According to PBEsol, rhombohedral Al3CuMoNb (space group #160) has a bulk modulus B of 171 GPa. At the r2SCAN level, trigonal Cu3CsO2 (space group #164) shows a volume of 21 Å³/atom. Experimentally, Cu3CsO2 (P-3m1) has a volume of 21.65 Å³/atom (diffraction). According to MACE-MPA-0 (machine-learned potential), TiNb3C3 (space group R3m) (remark: doubtful: the cell is unstable against strain in DFT) has a bulk modulus B of 204 GPa. According to PBEsol, Sc2ZnO4 (space group R3m) has a conduction-band effective mass of 0.80 m_e. According to PBEsol, tetragonal AuCuLu10 (space group #139) (remark: without LO-TO splitting) has a maximum zone-center phonon frequency (no LO-TO splitting) of 119 cm⁻¹. According to WC, rhombohedral MgRb4P2 (space group #166) has a theoretical bandgap energy of 0.4 eV. At the r²SCAN+rVV10 level, rhombohedral SnNiF6 (space group #148) (2.5 GPa) shows a largest local magnetic moment (spin contribution) of 1.764 μ_B. At the LDA level, rock-salt InN (space group Fm-3m) (-0.8% biaxial strain in the (110) plane) shows a theoretical direct band gap of 1.272 eV. Experiment gives unstrained InN (P63mc) a band gap of 0.7 eV (approximate).